DFT results

HSE06 predicts that Tl4CaO3 in R-3m has a calculated band-gap energy of 1.38 eV.

r²SCAN predicts that BaB<sub>3</sub>C<sub>3</sub> in P-62m has a density of 3.47 g/cm³, an energy relative to the most stable decomposition products of 181 meV atom⁻¹, an atomization energy per atom of 6.38 eV atom⁻¹ and a total density of states (TDOS) at E<sub>F</sub> of 0.29 per eV per atom.

r2SCAN with the coupling to phonons gives Al<sub>2</sub>WNb<sub>5</sub>Zr<sub>4</sub> in Amm2 a r2SCAN Sommerfeld coefficient of 115.78 mJ/(mol K²).

r2SCAN, of the electrons alone, at long wavelengths gives ordered Ba<sub>0.5</sub>Sr<sub>0.5</sub>HfO<sub>3</sub> in Cmcm a real part of the refractive index of 2.053 and a linear birefringence of 0.016.

HISS gives Sn3O4 in P21/c a calculated HISS band gap of 2.93 eV and an offset of the lowest direct gap above the band gap calculated with HISS of 0.06 eV. Experiment gives Sn3O4 (P21/c) a band gap of 2.61 eV (nanostructure, diffuse reflectance).

r²SCAN gives TiOF<sub>2</sub> in Cc an ε<sub>inf</sub> of 3.30.

r²SCAN gives CoZrBN in P4/nmm an E<sub>f</sub> of -1.07 eV atom⁻¹.

a learned potential, on a structure that the potential relaxed and DFT didn't predicts that PtNiTe<sub>2</sub> in R3m has a MLIP-relaxed volume (no DFT relaxation) of 20.90 Å^3/atom, a ΔE<sub>f</sub> with both energy and relaxation from an ML potential instead of DFT of -0.246 eV atom⁻¹ and an energy relative to competing phases from a machine-learning potential, on a geometry optimized with the potential but not with DFT of 82 meV atom⁻¹.

HSE06 predicts that TiO<sub>5</sub>Se in Pnma has a calculated band-gap energy of 5.06 eV.

r2SCAN, of the electrons alone, at long wavelengths gives NbNaO<sub>3</sub> in R3m a real part of the refractive index of 2.177 and a linear birefringence of 0.092.

r2SCAN+rVV10 predicts that InNbS2 in P-6m2 has an energy width of the hyperbolic regime of 0.07 eV, a C* value in CIELAB colour space of 3, a L* of 69, an a* of 2, a b* of -3 and a smallest principal plasma frequency ħω_p of 2.50 eV.

r²SCAN predicts that ordered Na<sub>0.5</sub>Li<sub>0.5</sub>HgBi in P-3m1 has a density of 8.54 g/cm³, an atomization energy per atom of 1.57 eV atom⁻¹ and a total density of states (TDOS) at E<sub>F</sub> of 0.163 per eV per atom.

r2SCAN+D4 predicts that SbTeO<sub>3</sub>F in P2<sub>1</sub> has a net magnetization of 0.00 μ_B/atom.

HSE06 gives PbI2 in Pmma a calculated band-gap energy of 1.14 eV. Experimentally, PbI2 (P-3m1) has a band gap of 2.52 eV (bulk crystal).

r2SCAN+rVV10 gives NaAlPo2 in I4/mcm an atomic volume of 30.9 Å^3/atom.

r²SCAN gives La2PBr2 in P-3m1 a r2SCAN plasma frequency of 2.78 eV, a r2SCAN square-wire resistivity ρ (w = 8 nm, T = 300 K) of 50.4 μΩ-cm, a Ziman resistivity ρ<sub>e</sub>-ph at T = 77 K (r²SCAN) of 9.08 μΩ-cm, a temperature coefficient of the phonon-limited resistivity at 300 K in r2SCAN of 0.355 % per K, a Drude momentum relaxation time at T = 300 K calculated with r²SCAN of 12.6 fs and a ρ<sub>max</sub>/ρ<sub>min</sub> over crystal directions of 87.74.

PBEsol gives NiLi<sub>2</sub>F<sub>4</sub> in I4/mmm (compare: mixture) an electronic band gap from the PBE functional revised for solids (PBEsol) of 1.53 eV.

r²SCAN gives Cr<sub>2</sub>C<sub>3</sub>N<sub>6</sub> in R-3c a largest atomic magnetic moment of 2.48 Bohr magnetons, a magnetization of 0.57 T and an energy advantage of parallel spin alignment over the best alternative arrangement of 22 meV per magnetic atom.

r2SCAN+D4 gives ordered Ga<sub>0.5</sub>Al<sub>0.5</sub>Te in I4cm a net magnetization of 0.00 μ_B/atom.

r²SCAN gives Al<sub>4</sub>ScB in P6/mmm a density of 2.91 g/cm³, an atomization energy per atom of 4.17 eV atom⁻¹ and a total density of states (TDOS) at E<sub>F</sub> of 0.419 per eV per atom.

r2SCAN+rVV10 predicts that ZrPdSe<sub>2</sub>S<sub>2</sub> in R-3m (temperature: 300) has a κ<sub>lat</sub> along the highest-conductivity axis (T = 300 K, r2SCAN+rVV10) of 24.4 W/(m·K), a κ<sub>L</sub>,max/κ<sub>L</sub>,min (r2SCAN+vdW, 300 K) of 21.3, an isotropic average of the lattice thermal conductivity tensor at 300 K without isotopic disorder (phonon Boltzmann equation, r2SCAN meta-GGA) of 17.52 W/(m·K), a mode-averaged phonon linewidth normalized by frequency at 300 K in r2SCAN with van der Waals corrections of 2.5 %, a relative weight of four-phonon processes in the scattering of heat-conducting phonons at 300 K (r2SCAN Boltzmann transport) of 9 % and a Λ<sub>50</sub> at 300 K (phonon BTE, r2SCAN) of 71.9 nm.

PBEsol predicts that KNb2O5 in I-4m2 has an E<sub>f</sub> of -2.59 eV atom⁻¹.

r²SCAN predicts that SnGaSbO<sub>6</sub> in P312 has an electron band mass of 0.22 m_0.

DD-r2SCANH predicts that beta-B<sub>2</sub>O<sub>3</sub> has a calculated band-gap energy of 12.79 eV. In experiments on B2O3 (phase not stated), the band gap is 9.0 eV.